Calculated properties

- Pm-3n V3Si(100) on Fm-3m CaO(100): r2SCAN+rVV10 with HSE06 band edges (remark: this method failed a lab check: a barrier's change between two metals on one substrate) electron barrier 1.60 eV, hole barrier 3.71 eV
- BaZrO3(100)/orthorhombic SrZrO3(010) interface: r2SCAN+rVV10 work of separation 2.82 J/m², shortest distance across 2.08 Å, interface dipole 1.38 eV
- Fm-3m KF(100) on Pnma LaBO3(101): r2SCAN+rVV10 with HSE06 band edges valence offset (film less substrate) -1.94 eV, conduction offset (film less substrate) -0.278 eV
- F-43m CdSe(110) on I-42d ZnSnSb2(110): r2SCAN+rVV10 work of separation 1.04 J/m², shortest distance across 2.47 Å, interface dipole 0.205 eV
- FeCo(110)/BaZrO3(110) interface, coincidence cell 2: r2SCAN+rVV10 shortest distance across 2.11 Å, interface dipole 2.10 eV
- ScRh4Si2 (scandium rhodium silicide) (Pnma, No. 62), (001) face, alternate slab termination: r2SCAN work function 4.3 eV
- cubic C(110)/AlN(11-20) interface: r2SCAN+rVV10 shortest distance across 1.46 Å
- CaGeN2(110)/CaMoO4(001) interface: r2SCAN+rVV10 work of separation 1.64 J/m², shortest distance across 1.85 Å, interface dipole -1.62 eV
- Zr3Te(110)/BP(110) interface: r2SCAN+rVV10 (remark: this method failed a lab check: work of separation) work of separation 3.62 J/m²
- Ag(110)/NiAl(110) interface: r2SCAN+rVV10 work of separation 2.57 J/m², shortest distance across 2.64 Å, contact potential -0.668 eV
- MAX-phase Ti2GaN: r2SCAN bulk modulus 172 GPa [measured: bulk modulus = 189 GPa (powder, synchrotron XRD in a diamond anvil cell to 50 GPa)]
- PtIn2(111)/ε-GaSe(0001) interface: r2SCAN+rVV10 (remark: this method failed a lab check: work of separation) work of separation 0.321 J/m²
- Fm-3m LiF(100) on I41/amd TaBO4(110): r2SCAN+rVV10 work of separation 0.548 J/m², shortest distance across 1.92 Å, interface dipole -1.98 eV
- SiO2(001) (P4_12_12) on a Ta2O5(110) substrate, coincidence cell 2: r2SCAN+rVV10 with HSE06 band edges valence offset (film less substrate) -1.04 eV, conduction offset (film less substrate) 1.83 eV [measured: the interface of SiO2 with Ta2O5: conduction band offset = 3.1 eV (in size, film)]
- Ta-Ni-Zn compound Ta2Ni3Zn (P6_3/mmc, No. 194): r2SCAN density 12.77 g/cm³, energy above competing phases 68 meV/atom, cohesive energy 5.44 eV/atom, states at Fermi level 0.77 per eV per atom
- Pt on In2AsP(001): r2SCAN interface energy -0.703 J/m²